Relaxed structures from a DFT study of Nb on Zn's site in ZnSe (F-43m)

They can include metastable forms and reference structures, such as a clean host or a free molecule. Learned potentials proposed many of the starting structures, and made any amorphous part.

A periodic cell (NbSe27Zn26, charge +3), relaxed in HSE06:
54
Lattice="-8.4998 0 8.4998 0 8.4998 8.4998 -8.4998 8.4998 0" pbc="T T T"
Zn -2.942 2.945 0.126
Zn -5.576 5.583 0.098
Zn -5.664 2.851 2.839
Zn -2.845 5.666 2.845
Zn -2.929 0.118 2.929
Zn -0.12 2.94 2.936
Zn -8.401 5.578 2.929
Zn -5.573 8.403 2.925
Se -4.248 4.244 4.251
Se -7.088 7.09 4.27
Se -9.904 9.906 4.279
Zn -5.567 0.119 5.567
Zn -8.381 2.937 5.566
Zn -0.1 5.581 5.573
Zn -2.933 8.395 5.568
Zn -2.835 2.849 5.663
Zn -11.31 5.697 5.689
Zn -5.656 5.665 5.654
Zn -8.495 8.501 5.705
Zn -5.693 11.316 5.691
Se -7.092 4.275 7.092
Se -9.913 7.086 7.086
Se -4.272 7.09 7.09
Se -12.72 9.906 7.093
Se -7.087 9.913 7.088
Se -9.904 12.73 7.094
Zn -5.564 2.94 8.378
Zn -2.925 5.581 8.397
Zn -8.499 5.713 8.498
Zn -11.295 8.502 8.503
Zn -5.706 8.503 8.496
Zn -8.499 11.303 8.501
Nb -8.489 16.936 8.511
Se -9.907 4.276 9.908
Se -12.728 7.09 9.911
Se -7.085 7.086 9.914
Se -15.627 9.891 9.865
Se -9.912 9.913 9.913
Se -4.278 9.906 9.909
Se -12.75 12.746 9.942
Se -7.092 12.731 9.908
Se -9.933 15.586 9.927
Zn -5.689 5.696 11.309
Zn -8.503 8.503 11.293
Zn -11.308 11.316 11.306
Se -9.908 7.091 12.728
Se -7.093 9.906 12.723
Se -15.556 12.746 12.748
Se -12.747 15.56 12.749
Se -12.749 9.947 12.75
Se -9.943 12.743 12.754
Se -12.747 12.746 15.557
Se -15.569 15.589 15.569
Se -9.856 9.869 15.651

A periodic cell (NbSe27Zn26, charge +2, net moment 1 μB), relaxed in HSE06:
54
Lattice="-8.4998 0 8.4998 0 8.4998 8.4998 -8.4998 8.4998 0" pbc="T T T"
Zn -2.878 2.887 0.077
Zn -5.592 5.605 0.069
Zn -5.671 2.852 2.844
Zn -2.839 5.668 2.848
Zn -2.898 0.082 2.897
Zn -0.076 2.907 2.9
Zn -8.442 5.618 2.89
Zn -5.612 8.449 2.887
Se -4.248 4.247 4.251
Se -7.089 7.09 4.259
Se -9.904 9.91 4.266
Zn -5.603 0.081 5.604
Zn -8.426 2.905 5.601
Zn -0.061 5.617 5.607
Zn -5.662 5.666 5.65
Zn -2.887 8.446 5.614
Zn -2.828 2.851 5.656
Zn -11.32 5.689 5.686
Zn -8.496 8.503 5.692
Zn -5.678 11.322 5.69
Se -7.091 4.271 7.083
Se -9.913 7.087 7.086
Se -4.272 7.087 7.079
Se -12.726 9.917 7.083
Se -7.084 9.914 7.088
Se -9.905 12.739 7.088
Zn -5.622 2.889 8.424
Zn -2.906 5.608 8.428
Zn -8.5 5.699 8.499
Zn -11.313 8.505 8.499
Zn -5.687 8.506 8.5
Zn -8.499 11.317 8.5
Nb -8.489 16.922 8.51
Se -9.908 4.271 9.917
Se -12.728 7.087 9.921
Se -7.084 7.087 9.914
Se -15.579 9.915 9.893
Se -9.913 9.914 9.912
Se -4.273 9.917 9.918
Se -12.761 12.739 9.924
Se -7.091 12.739 9.914
Se -9.997 15.56 9.929
Zn -5.68 5.689 11.312
Zn -8.503 8.504 11.306
Zn -11.322 11.323 11.308
Se -9.91 7.091 12.74
Se -7.094 9.911 12.734
Se -9.941 12.746 12.748
Se -12.747 9.942 12.751
Se -15.558 12.746 12.752
Se -12.749 15.572 12.751
Se -9.911 9.899 15.624
Se -12.734 12.736 15.574
Se -15.507 15.554 15.569

A periodic cell (NbSe27Zn26, charge +1, net moment 2 μB), relaxed in HSE06 with forces of up to 0.11 eV/Å left:
54
Lattice="-8.4998 0 8.4998 0 8.4998 8.4998 -8.4998 8.4998 0" pbc="T T T"
Zn -2.862 2.873 0.038
Zn -5.616 5.626 0.035
Zn -5.664 2.845 2.836
Zn -2.838 5.672 2.838
Zn -2.877 0.045 2.875
Zn -0.038 2.875 2.864
Zn -8.466 5.626 2.883
Zn -5.629 8.479 2.871
Se -4.249 4.25 4.251
Se -7.083 7.087 4.257
Se -9.913 9.916 4.258
Zn -5.624 0.046 5.623
Zn -8.463 2.873 5.638
Zn -0.035 5.628 5.617
Zn -2.868 8.479 5.633
Zn -2.836 2.845 5.663
Zn -11.322 5.682 5.677
Zn -5.662 5.672 5.66
Zn -8.501 8.508 5.676
Zn -5.677 11.33 5.677
Se -7.083 4.263 7.083
Se -9.914 7.086 7.085
Se -4.258 7.087 7.083
Se -12.74 9.916 7.085
Se -7.085 9.914 7.086
Se -9.913 12.744 7.085
Zn -5.636 2.876 8.46
Zn -2.883 5.628 8.463
Zn -8.5 5.687 8.499
Zn -11.323 8.508 8.499
Zn -5.678 8.508 8.5
Zn -8.5 11.331 8.499
Nb -8.493 16.944 8.506
Se -9.915 4.263 9.917
Se -12.741 7.087 9.917
Se -7.084 7.086 9.915
Se -9.913 9.915 9.914
Se -4.258 9.916 9.916
Se -12.754 12.742 9.928
Se -7.084 12.744 9.916
Se -15.546 9.958 9.95
Se -9.983 15.518 9.982
Zn -5.678 5.682 11.322
Zn -8.499 8.508 11.322
Zn -11.323 11.329 11.322
Se -9.915 7.087 12.744
Se -7.085 9.916 12.742
Se -15.57 12.741 12.745
Se -12.747 9.934 12.752
Se -9.928 12.74 12.758
Se -12.749 15.572 12.75
Se -15.515 15.518 15.518
Se -9.944 9.951 15.557
Se -12.741 12.74 15.572

A periodic cell (NbSe27Zn26, net moment 3 μB), relaxed in HSE06:
54
Lattice="-8.4998 0 8.4998 0 8.4998 8.4998 -8.4998 8.4998 0" pbc="T T T"
Zn -5.658 5.669 0.013
Zn -2.821 5.646 2.827
Zn -8.486 5.667 2.846
Zn -11.333 8.492 2.843
Zn -5.617 8.46 2.884
Zn -8.479 11.337 2.863
Se -4.247 4.236 4.253
Se -7.074 7.065 4.269
Se -9.913 9.909 4.254
Zn -2.893 8.441 5.604
Zn -5.67 5.647 5.68
Zn -11.331 5.674 5.668
Zn -14.159 8.493 5.667
Zn -8.496 8.503 5.668
Zn -11.328 11.336 5.672
Se -7.083 4.218 7.098
Se -9.913 7.077 7.087
Se -4.256 7.062 7.091
Se -12.748 9.909 7.086
Se -7.082 9.916 7.086
Se -9.913 12.753 7.086
Nb -8.57 0.157 8.433
Zn -8.5 5.664 8.499
Zn -11.333 8.503 8.504
Zn -5.667 8.506 8.498
Zn -14.14 11.336 8.521
Zn -8.498 11.346 8.501
Zn -2.88 11.37 8.503
Zn -11.328 14.172 8.511
Se -9.901 4.217 9.916
Se -12.732 7.065 9.925
Se -7.083 7.077 9.915
Se -9.914 9.916 9.917
Se -4.243 9.905 9.92
Se -7.077 12.746 9.923
Se -12.74 12.754 9.923
Se -15.477 9.926 10.025
Se -9.918 15.555 9.952
Zn -5.667 5.674 11.332
Zn -8.502 8.506 11.33
Zn -11.331 11.335 11.337
Zn -5.665 11.33 11.332
Se -9.908 7.061 12.741
Se -12.75 9.923 12.749
Se -9.923 12.764 12.737
Se -7.078 9.905 12.753
Se -15.574 12.755 12.76
Se -12.749 15.585 12.751
Zn -8.492 11.371 14.116
Zn -14.162 11.335 14.168
Zn -16.99 14.173 14.169
Se -10.098 10.031 15.395
Se -12.763 12.765 15.578
Se -15.551 15.558 15.581

A periodic cell (NbSe27Zn26, charge -1), relaxed in HSE06:
54
Lattice="-8.4998 0 8.4998 0 8.4998 8.4998 -8.4998 8.4998 0" pbc="T T T"
Se -4.241 4.237 4.245
Se -7.073 7.069 4.243
Se -9.913 9.902 4.233
Zn -8.495 8.501 5.645
Zn -5.66 5.666 5.666
Zn -11.328 11.312 5.659
Se -7.071 4.238 7.075
Se -9.907 7.077 7.079
Se -4.235 7.069 7.079
Se -12.754 9.902 7.072
Se -7.075 9.904 7.078
Se -9.915 12.731 7.071
Nb -8.494 0.035 8.483
Zn -8.493 5.654 8.493
Zn -11.341 8.5 8.49
Zn -5.643 8.501 8.495
Zn -14.148 11.332 8.515
Zn -8.493 11.342 8.493
Zn -11.313 14.158 8.519
Se -9.91 4.237 9.913
Se -12.744 7.069 9.911
Se -7.076 7.077 9.909
Se -9.909 9.904 9.91
Se -4.227 9.901 9.916
Se -12.74 12.748 9.912
Se -7.067 12.729 9.918
Se -9.901 15.544 9.912
Se -15.524 9.952 9.963
Zn -11.322 5.665 11.323
Zn -14.145 8.504 11.341
Zn -8.491 8.5 11.341
Zn -16.972 11.333 11.339
Zn -11.325 11.34 11.321
Zn -5.654 11.31 11.328
Zn -14.154 14.17 11.329
Zn -8.51 14.154 11.322
Zn -11.305 16.941 11.31
Se -9.909 7.068 12.747
Se -12.744 9.935 12.741
Se -15.569 12.747 12.743
Se -9.919 12.749 12.739
Se -12.74 15.587 12.741
Se -7.068 9.901 12.755
Zn -11.345 8.504 14.14
Zn -8.506 11.342 14.141
Zn -14.164 11.34 14.161
Zn -16.971 14.153 14.167
Zn -11.332 14.17 14.155
Zn -14.172 16.942 14.175
Se -9.969 9.966 15.51
Se -12.745 12.747 15.569
Se -15.571 15.541 15.573
Zn -11.339 11.337 16.974
Zn -14.166 14.154 16.973

A periodic cell (NbSe27Zn26, charge -1, net moment 4 μB), relaxed in HSE06 with forces of up to 0.13 eV/Å left:
54
Lattice="-8.4998 0 8.4998 0 8.4998 8.4998 -8.4998 8.4998 0" pbc="T T T"
Zn -8.495 11.328 2.834
Zn -5.598 8.425 2.889
Se -4.241 4.23 4.243
Se -9.916 9.887 4.234
Se -7.083 7.042 4.253
Zn -2.886 8.429 5.593
Zn -5.667 5.645 5.672
Zn -8.49 8.495 5.653
Zn -11.335 11.298 5.654
Se -7.081 4.228 7.087
Se -4.245 7.044 7.084
Se -9.914 7.07 7.071
Se -12.757 9.886 7.07
Se -7.068 9.903 7.071
Se -9.916 12.714 7.067
Nb -8.491 0.388 8.506
Zn -8.492 5.671 8.493
Zn -11.336 8.495 8.494
Zn -5.648 8.496 8.489
Zn -14.149 11.329 8.498
Zn -8.492 11.325 8.492
Zn -11.288 14.168 8.512
Se -9.9 4.229 9.901
Se -12.738 7.042 9.899
Se -7.068 7.072 9.914
Se -9.915 9.903 9.915
Se -4.226 9.886 9.916
Se -7.066 12.716 9.917
Se -12.722 12.754 9.902
Se -9.855 15.591 9.86
Se -15.363 10.003 10.126
Zn -11.318 5.646 11.312
Zn -8.495 8.495 11.332
Zn -11.335 11.339 11.336
Zn -5.65 11.299 11.33
Zn -14.154 14.143 11.33
Zn -8.511 14.165 11.294
Zn -11.292 16.936 11.294
Se -9.901 7.042 12.733
Se -12.743 9.925 12.742
Se -9.901 12.751 12.727
Se -12.741 15.565 12.744
Se -7.066 9.886 12.752
Se -15.582 12.751 12.759
Zn -14.149 11.34 14.149
Zn -8.49 11.329 14.15
Zn -11.331 14.141 14.154
Zn -16.973 14.166 14.19
Zn -14.194 16.933 14.19
Se -10.113 9.999 15.362
Se -12.759 12.752 15.585
Se -15.636 15.596 15.627
Zn -11.328 11.325 16.988
Zn -14.198 14.17 16.968

A periodic cell (NbSe27Zn26, charge +3), relaxed in DD-RSH-CAM with forces of up to 0.17 eV/Å left:
54
Lattice="-8.4998 0 8.4998 0 8.4998 8.4998 -8.4998 8.4998 0" pbc="T T T"
Zn -2.936 2.939 0.119
Zn -5.579 5.586 0.094
Zn -5.664 2.849 2.838
Zn -2.844 5.666 2.845
Zn -2.925 0.115 2.926
Zn -0.113 2.935 2.93
Zn -8.404 5.58 2.926
Zn -5.579 8.411 2.92
Se -4.248 4.244 4.251
Se -7.089 7.092 4.269
Se -9.902 9.905 4.278
Zn -5.571 0.116 5.57
Zn -8.389 2.93 5.574
Zn -0.096 5.584 5.576
Zn -2.927 8.404 5.574
Zn -2.834 2.848 5.664
Zn -11.31 5.696 5.689
Zn -5.656 5.664 5.654
Zn -8.495 8.5 5.705
Zn -5.694 11.316 5.691
Se -7.094 4.275 7.093
Se -9.913 7.087 7.086
Se -4.271 7.092 7.09
Se -12.72 9.905 7.096
Se -7.086 9.914 7.087
Se -9.902 12.73 7.096
Zn -5.569 2.935 8.384
Zn -2.922 5.584 8.402
Zn -8.499 5.713 8.499
Zn -11.294 8.5 8.504
Zn -5.706 8.502 8.495
Zn -8.499 11.3 8.501
Nb -8.489 16.935 8.51
Se -9.905 4.276 9.907
Se -12.729 7.092 9.911
Se -7.085 7.087 9.913
Se -15.629 9.89 9.863
Se -9.912 9.913 9.913
Se -4.278 9.905 9.906
Se -12.751 12.746 9.943
Se -7.093 12.731 9.906
Se -9.931 15.589 9.925
Zn -5.689 5.696 11.309
Zn -8.503 8.502 11.293
Zn -11.308 11.316 11.306
Se -9.908 7.094 12.73
Se -7.096 9.905 12.724
Se -15.554 12.747 12.747
Se -12.748 15.558 12.749
Se -12.749 9.952 12.75
Se -9.945 12.743 12.755
Se -12.747 12.746 15.554
Se -15.571 15.593 15.571
Se -9.854 9.868 15.653

A periodic cell (NbSe27Zn26, charge +2, net moment 1 μB), relaxed in DD-RSH-CAM:
54
Lattice="-8.4998 0 8.4998 0 8.4998 8.4998 -8.4998 8.4998 0" pbc="T T T"
Zn -2.877 2.889 0.08
Zn -5.583 5.596 0.075
Zn -5.672 2.849 2.843
Zn -2.833 5.67 2.849
Zn -2.902 0.084 2.902
Zn -0.066 2.901 2.896
Zn -8.448 5.615 2.893
Zn -5.611 8.45 2.889
Se -4.249 4.249 4.251
Se -7.096 7.095 4.253
Se -9.9 9.911 4.265
Zn -5.602 0.082 5.599
Zn -8.435 2.899 5.605
Zn -0.054 5.615 5.605
Zn -5.668 5.669 5.649
Zn -2.885 8.448 5.614
Zn -2.828 2.848 5.658
Zn -11.319 5.687 5.687
Zn -8.496 8.504 5.695
Zn -5.675 11.32 5.689
Se -7.097 4.27 7.081
Se -9.915 7.087 7.086
Se -4.273 7.091 7.077
Se -12.727 9.916 7.083
Se -7.083 9.916 7.088
Se -9.902 12.742 7.087
Zn -5.62 2.893 8.419
Zn -2.916 5.598 8.421
Zn -8.5 5.7 8.499
Zn -11.312 8.506 8.498
Zn -5.689 8.506 8.5
Zn -8.499 11.315 8.499
Nb -8.491 16.932 8.509
Se -9.903 4.271 9.919
Se -12.727 7.09 9.922
Se -7.084 7.087 9.915
Se -15.575 9.912 9.881
Se -9.915 9.916 9.911
Se -4.273 9.917 9.917
Se -12.762 12.738 9.928
Se -7.096 12.743 9.913
Se -9.99 15.566 9.912
Zn -5.681 5.687 11.312
Zn -8.503 8.505 11.304
Zn -11.323 11.32 11.309
Se -9.903 7.095 12.745
Se -7.098 9.911 12.736
Se -9.944 12.744 12.75
Se -12.746 9.938 12.752
Se -15.554 12.745 12.752
Se -12.749 15.564 12.751
Se -9.913 9.898 15.631
Se -12.732 12.735 15.572
Se -15.513 15.563 15.587

A periodic cell (NbSe27Zn26, charge +1, net moment 2 μB), relaxed in DD-RSH-CAM with forces of up to 0.14 eV/Å left:
54
Lattice="-8.4998 0 8.4998 0 8.4998 8.4998 -8.4998 8.4998 0" pbc="T T T"
Zn -2.861 2.871 0.038
Zn -5.616 5.626 0.035
Zn -5.665 2.844 2.836
Zn -2.838 5.673 2.838
Zn -2.876 0.045 2.875
Zn -0.037 2.874 2.862
Zn -8.467 5.626 2.883
Zn -5.629 8.48 2.87
Se -4.249 4.25 4.251
Se -7.084 7.089 4.256
Se -9.913 9.916 4.258
Zn -5.624 0.045 5.624
Zn -8.464 2.871 5.639
Zn -0.034 5.628 5.617
Zn -2.867 8.48 5.634
Zn -2.835 2.844 5.663
Zn -11.322 5.681 5.678
Zn -5.662 5.673 5.661
Zn -8.501 8.507 5.677
Zn -5.677 11.329 5.677
Se -7.084 4.264 7.084
Se -9.914 7.087 7.085
Se -4.257 7.089 7.083
Se -12.74 9.916 7.086
Se -7.086 9.915 7.086
Se -9.913 12.745 7.086
Zn -5.637 2.874 8.461
Zn -2.883 5.628 8.463
Zn -8.5 5.687 8.499
Zn -11.322 8.507 8.499
Zn -5.678 8.507 8.5
Zn -8.5 11.33 8.499
Nb -8.492 16.945 8.506
Se -9.915 4.264 9.916
Se -12.742 7.088 9.917
Se -7.084 7.087 9.915
Se -9.913 9.915 9.914
Se -4.258 9.917 9.915
Se -15.55 9.955 9.947
Se -12.755 12.742 9.929
Se -7.085 12.745 9.915
Se -9.98 15.521 9.978
Zn -5.678 5.681 11.321
Zn -8.499 8.507 11.322
Zn -11.323 11.329 11.322
Se -9.915 7.089 12.744
Se -7.085 9.916 12.742
Se -15.569 12.742 12.744
Se -12.747 9.935 12.752
Se -9.929 12.74 12.758
Se -12.749 15.571 12.75
Se -15.518 15.521 15.521
Se -9.941 9.948 15.561
Se -12.741 12.74 15.571

A periodic cell (NbSe27Zn26, net moment 3 μB), relaxed in DD-RSH-CAM with forces of up to 0.11 eV/Å left:
54
Lattice="-8.4998 0 8.4998 0 8.4998 8.4998 -8.4998 8.4998 0" pbc="T T T"
Zn -5.666 5.677 0.019
Zn -5.662 2.826 2.835
Zn -2.816 5.639 2.828
Zn -8.48 5.675 2.837
Zn -11.328 8.491 2.842
Zn -5.621 8.45 2.88
Se -4.245 4.236 4.255
Se -7.075 7.064 4.277
Se -9.91 9.911 4.254
Zn -2.898 8.43 5.6
Zn -5.67 5.64 5.685
Zn -11.329 5.676 5.67
Zn -14.159 8.491 5.671
Zn -8.496 8.502 5.671
Zn -11.326 11.333 5.674
Zn -5.665 11.333 5.671
Se -7.084 4.216 7.102
Se -9.91 7.078 7.09
Se -4.258 7.061 7.096
Se -12.747 9.911 7.09
Se -7.083 9.915 7.088
Se -9.912 12.753 7.087
Nb -8.585 0.17 8.419
Zn -8.499 5.66 8.501
Zn -11.329 8.502 8.503
Zn -5.669 8.504 8.499
Zn -14.144 11.33 8.529
Zn -8.498 11.343 8.501
Zn -2.884 11.372 8.505
Zn -11.319 14.176 8.514
Se -9.897 4.215 9.915
Se -12.724 7.064 9.925
Se -7.085 7.079 9.914
Se -9.912 9.915 9.916
Se -4.244 9.903 9.92
Se -7.076 12.741 9.923
Se -12.738 12.757 9.924
Se -9.9 15.576 9.936
Se -15.491 9.904 10.011
Zn -5.668 5.673 11.331
Zn -8.5 8.504 11.329
Zn -11.329 11.333 11.334
Zn -16.971 11.331 11.358
Se -9.903 7.06 12.738
Se -12.755 9.925 12.744
Se -9.922 12.773 12.729
Se -7.078 9.903 12.753
Se -15.574 12.758 12.762
Se -12.749 15.582 12.751
Zn -8.49 11.373 14.113
Zn -16.986 14.176 14.178
Se -10.105 10.033 15.389
Se -12.77 12.774 15.578
Se -15.567 15.579 15.599

A periodic cell (NbSe27Zn26, charge -1), relaxed in DD-RSH-CAM:
54
Lattice="-8.4998 0 8.4998 0 8.4998 8.4998 -8.4998 8.4998 0" pbc="T T T"
Se -4.241 4.239 4.245
Se -7.073 7.069 4.244
Se -9.914 9.903 4.232
Zn -8.495 8.5 5.645
Zn -5.66 5.665 5.667
Zn -11.328 11.312 5.658
Se -7.072 4.237 7.076
Se -9.907 7.077 7.079
Se -4.235 7.07 7.079
Se -12.754 9.903 7.071
Se -7.075 9.904 7.078
Se -9.915 12.732 7.07
Nb -8.494 0.035 8.483
Zn -8.493 5.653 8.493
Zn -11.342 8.499 8.491
Zn -5.642 8.5 8.495
Zn -14.149 11.33 8.515
Zn -8.493 11.341 8.493
Zn -11.312 14.159 8.517
Se -9.909 4.236 9.912
Se -12.744 7.069 9.912
Se -7.077 7.078 9.908
Se -9.908 9.904 9.91
Se -4.226 9.901 9.916
Se -12.74 12.749 9.911
Se -7.067 12.73 9.919
Se -9.901 15.546 9.912
Se -15.525 9.949 9.962
Zn -11.321 5.663 11.323
Zn -14.146 8.504 11.34
Zn -8.491 8.499 11.341
Zn -16.972 11.331 11.337
Zn -11.325 11.339 11.321
Zn -5.654 11.31 11.329
Zn -14.154 14.169 11.329
Zn -8.509 14.156 11.321
Zn -11.304 16.943 11.309
Se -9.909 7.069 12.747
Se -12.745 9.936 12.741
Se -15.571 12.748 12.744
Se -9.918 12.75 12.738
Se -12.74 15.586 12.741
Se -7.067 9.902 12.755
Zn -11.344 8.504 14.141
Zn -8.507 11.339 14.142
Zn -14.164 11.339 14.162
Zn -16.972 14.155 14.168
Zn -11.332 14.169 14.155
Zn -14.172 16.943 14.176
Se -9.968 9.963 15.51
Se -12.745 12.748 15.57
Se -15.572 15.543 15.574
Zn -11.337 11.335 16.974
Zn -14.166 14.155 16.975

A periodic cell (NbSe27Zn26, charge -1, net moment 4 μB), relaxed in DD-RSH-CAM with forces of up to 0.17 eV/Å left:
54
Lattice="-8.4998 0 8.4998 0 8.4998 8.4998 -8.4998 8.4998 0" pbc="T T T"
Zn -5.606 8.433 2.881
Se -4.241 4.232 4.243
Se -9.918 9.887 4.231
Se -7.082 7.044 4.253
Zn -2.878 8.435 5.599
Zn -5.662 5.649 5.671
Zn -8.49 8.497 5.652
Zn -11.338 11.294 5.653
Zn -8.475 14.16 5.688
Se -7.08 4.237 7.087
Se -4.241 7.047 7.085
Se -9.915 7.076 7.071
Se -12.762 9.886 7.068
Se -7.068 9.904 7.072
Se -9.918 12.712 7.065
Nb -8.5 0.365 8.502
Zn -8.492 5.677 8.493
Zn -11.337 8.496 8.494
Zn -5.646 8.498 8.49
Zn -14.15 11.332 8.5
Zn -8.492 11.326 8.493
Zn -11.287 14.164 8.51
Zn -5.698 14.166 8.47
Se -9.901 4.239 9.902
Se -12.74 7.045 9.899
Se -7.067 7.078 9.915
Se -9.914 9.903 9.914
Se -4.221 9.886 9.918
Se -7.063 12.712 9.92
Se -12.723 12.754 9.905
Se -9.847 15.579 9.857
Se -15.38 10.002 10.11
Zn -11.321 5.649 11.315
Zn -8.494 8.497 11.334
Zn -16.996 11.331 11.332
Zn -11.336 11.336 11.336
Zn -5.647 11.294 11.332
Zn -14.153 14.145 11.331
Zn -8.505 14.16 11.297
Zn -11.284 16.928 11.289
Se -9.9 7.044 12.735
Se -12.744 9.924 12.741
Se -9.904 12.751 12.728
Se -12.741 15.568 12.743
Se -7.064 9.886 12.756
Se -15.579 12.75 12.756
Zn -14.148 11.338 14.149
Zn -8.486 11.336 14.148
Zn -11.332 14.142 14.155
Zn -14.199 16.924 14.196
Se -10.104 10.007 15.368
Se -12.758 12.752 15.584
Se -15.644 15.585 15.633
Zn -11.326 11.33 16.99
